DFT results

MgZn<sub>3</sub>O<sub>4</sub> (space group No. 156), +1.5% strain applied along the [0001] axis by DFT (PBE) -> calculated min. direct gap 1.204 eV; vs experiment: MgZn3O4 (alloy, P63mc): band gap = 3.83 eV (film, optical absorption)
MnGeS<sub>2</sub> (space group No. 12), biaxially strained by -1.5% in the (001) plane, cell otherwise fixed by LDA+U -> magnetic moment per atom 0.0 Bohr magnetons per atom
VWSi4 (space group Cmmm) by DFT (r2SCAN) -> volume per atom 13 Å³/atom
In<sub>4</sub>P<sub>3</sub>As (space group No. 38), applied [100]–[001] shear of +4.5% by AM05 (remark: doubtful: the gap is so narrow that the bands may be crossed or inverted) -> calculated min. direct gap 0.098 eV
FeBi<sub>2</sub>Se<sub>4</sub>, 2D form, under an in-plane biaxial strain of +6% by MS2 -> electronic density of states near the Fermi level (within about 0.2 eV) 0.512 states/eV per atom, electron spin polarization in an energy window around E<sub>F</sub> -70.75 %, largest local magnetic moment (spin contribution) 3.299 μB
InGa3Al2N6 (space group R3) by PET-OMAD-S (machine-learned potential) -> formation enthalpy -0.8 eV per atom
VMo<sub>3</sub>N<sub>2</sub> (space group No. 12) by PET-OMat-S (machine-learned potential) (remark: without LO-TO splitting) -> highest optical phonon frequency at Γ 645 cm^-1
AgTaO<sub>3</sub> (space group No. 221), -2% equibiaxial strain in (001) by DFT (PBEsol) (remark: without LO-TO splitting) -> highest optical phonon frequency at Γ 649 cm^-1
WReO<sub>6</sub>, 2D form, under an in-plane biaxial strain of +2.4% by PET-MAD-S 1.6 (machine-learned potential) -> lowest Γ-point phonon frequency excluding acoustic modes (imaginary reported as negative) -42.65 cm^-1
TaRu<sub>2</sub>Al (space group No. 123), -1.5% strain applied along the [100] axis by PET-OMAD-S (machine-learned potential) -> strain energy E<sub>s</sub> 3.497 meV/atom, uniaxial stress σ (positive in tension) -5.218 GPa
TaCl<sub>5</sub> (space group No. 14) by PBE+D3(BJ) (remark: doubtful) -> volume per atom 30 Å³/atom; vs experiment: TaCl5 (C2/m): volume = 26.38 Å³/atom (193 K, diffraction)
RuCoAl<sub>2</sub> (space group No. 139) by DFT (PBEsol) -> electronic density of states near the Fermi level (within about 0.2 eV) 0.534 states/eV per atom
Ga<sub>3</sub>AlN<sub>2</sub>P<sub>2</sub> (space group No. 35) by DFT (PBE) -> volume per atom 16 Å³/atom
VNbO<sub>4</sub> (space group No. 65), -3% strain applied along the [100] axis by DFT (PBE) -> magnetic moment per atom 0.3 Bohr magnetons per atom
TaCo<sub>2</sub>Ag (space group No. 123) by DFT (PBE) -> lowest Γ-point phonon frequency excluding acoustic modes (imaginary reported as negative) 94.51 cm^-1
TaVN<sub>2</sub> (space group No. 174), +2% equibiaxial strain in (0001) by DFT (PBEsol) -> calculated band gap E<sub>g</sub> 0.0 eV